DFT results

1. N2NbTa (space group Cm), under an applied pressure of 3 GPa: GGA-PBEsol volume 12.7 Å³ per atom
2. LuGaCl6 (space group C2), on the lattice of InGaCl6: HSE06+D3 calculated bandgap 5.14 eV
3. Mn3Pt7 (space group C2/m), -3% strain along the [010] axis, no transverse cell relaxation: r2SCAN meta-GGA average nearest-neighbor distance 2.691 Å, shortest Pt–X distance (X in the first shell) 2.671 Å, maximum distance from Pt to its first-shell neighbors 2.816 Å
4. FeMn (space group Pm-3m): PBEsol+SOC electronic density of states near the Fermi level (within about 0.2 eV) 1.142 states/eV per atom, largest atomic spin magnetic moment 1.623 Bohr magnetons, maximum absolute site-resolved orbital moment m_orb 0.032 Bohr magnetons
5. RaAs2O6 (space group P-31m): r2SCAN meta-GGA hole eff. mass (directional harmonic avg.) 2.233 m0
6. AgAl3P2Se2 (space group P-4m2), using the AgAl3As2Se2 cell parameters: HSE06 hybrid DFT calculated bandgap 2.29 eV
7. BrCuITl (space group P3m1): r2SCAN meta-GGA (remark: without LO-TO splitting) highest phonon wavenumber at q = 0 (without LO–TO splitting) 142 1/cm
8. Zr2N2O (space group I4/mmm), +1% biaxial strain in the (100) plane: HSE06 hybrid DFT (remark: doubtful) hole eff. mass (directional harmonic avg.) 0.725 m0
9. As8InPbSi2Zn4 (space group Amm2), under uniaxial strain of +2% in the [010] direction: r2SCAN meta-GGA electronic density of states near the Fermi level (within about 0.4 eV) 0.305 states/eV per atom, strain energy Es 1.963 meV/atom, uniaxial normal stress (compression negative) 1.601 GPa
10. CaLa2IrO6 (space group R-3): r2SCAN meta-GGA total magnetic moment per atom 0.10 μ_B/atom
11. SrCuS2 (space group P4/mmm): r2SCAN meta-GGA electronic density of states near the Fermi level (within about 0.2 eV) 0.277 states/eV per atom, average Fermi velocity 6.763 10⁵ m/s
12. β-trigermanium tetranitride (space group P63/m): HSE06+BSE 589 nm refractive index with excitonic contributions included 2.206; vs expt.: Ge3N4 (Fd-3m): refractive index = 2.4 (Brillouin scattering combined with laser ultrasonics)
13. KGdO2 (space group R-3m): MS-PBEl total magnetic moment per atom 1.75 μ_B/atom
14. As8CdLa4Zn (space group I-42m): PET-OMat-S (machine-learned potential) volume 24.9 Å³ per atom
15. Au2Ba4PSb (space group P2/m): GGA-PBEsol E_f -0.80 eV/atom
16. Nb6AgPd3 (space group Amm2): HSE06 hybrid DFT electronic density of states near the Fermi level (within about 0.2 eV) 0.544 states/eV per atom
17. InMgRu (space group Amm2): HSE06 hybrid DFT calculated bandgap 0.00 eV
18. BP (boron monophosphide) (space group P63/mmc), biaxially strained by -1.5% in the (0001) plane: r2SCAN+rVV10 calculated Eg (direct) 0.963 eV; vs expt.: BP (F-43m): smallest direct gap = 4.25 eV (film, photo- and electroreflectance)
19. CdCuGe2P3As (space group P1): HSE06 hybrid DFT electronic density of states near the Fermi level (within about 0.2 eV) 0.408 states/eV per atom
20. Pt7GeSi6 (space group P4/mmm): BEEF-vdW (remark: doubtful: it includes the strain energy of another functional's geometry) E_f -0.18 eV/atom
21. S3Sc4Se (space group Cmmm): PET-OMAD-S (machine-learned potential) E_f -1.95 eV/atom
22. Nb5P6Ta (space group Amm2), biaxially strained by -2% in the (100) plane: DFT-LDA electronic density of states near the Fermi level (within about 0.4 eV) 0.306 states/eV per atom, strain energy Es 11.94 meV/atom, half-trace of the in-plane stress tensor (compression negative) -6.404 GPa
23. In6BSb7 (space group R3): SevenNet-0+D3(BJ) (machine-learned potential) elastic stiffness constant C44 9.08 GPa, Poisson's ratio (Voigt–Reuss–Hill average) 0.388, HV (empirical estimate) 1.516 GPa, longitudinal sound velocity vl (polycrystalline) 3.072 km s⁻¹, aggregate shear-wave velocity VS 1.315 km s⁻¹, Debye temperature from elastic constants 139.8 K
24. MnNi12Pt3 (space group P4/mmm): HISS calculated bandgap 0.00 eV
25. SiO2 (silicon(IV) oxide) (space group I41/amd), under uniaxial strain of +1% in the [100] direction: r2SCAN+D3(BJ) mean high-frequency relative permittivity 1.819, long-wavelength refractive index n∞ averaged over polarisation directions 1.349; vs expt.: unstrained SiO2 (amorphous): electronic permittivity = 2.13; unstrained SiO2 (quartz, P3121): refractive index = 1.5418 (at 656.3 nm, 293 K)
26. SSeW (space group P3m1): DD-r2SCANH calculated bandgap 1.20 eV; vs expt.: SSeW (R3m): optical gap = 1.84 eV (film, 1 layer, photoluminescence band centre)
27. Ba3Pb2Si2 (space group Immm), on the lattice of Ba3Ge2Si2: GGA-PBEsol calculated bandgap 0.00 eV
28. AuPdS4V2 (space group P-31m): GGA-PBEsol volume 15.8 Å³ per atom
29. AgCu2Mn (space group R-3m), under an applied pressure of 15 GPa: GGA-PBEsol calculated bandgap 0.00 eV
30. HfRh5Y4 (space group P4/mmm), +1.5% strain along the [001] axis, no transverse cell relaxation: PET-OMat-S (machine-learned potential) strain energy Es 2.070 meV/atom, uniaxial normal stress (compression negative) 2.208 GPa
31. AsCu3S3Se (space group Aem2): vdW-DF2 (remark: doubtful: it includes the strain energy of another functional's geometry) E_f -0.16 eV/atom
32. S2TeY2 (space group P-3m1): r2SCAN meta-GGA hole eff. mass (directional harmonic avg.) 0.410 m0, Voigt–Reuss–Hill shear modulus 25.66 GPa, Hill Young's modulus EH 68.12 GPa, elastic stiffness constant C11 95.83 GPa, elastic stiffness constant C12 57.37 GPa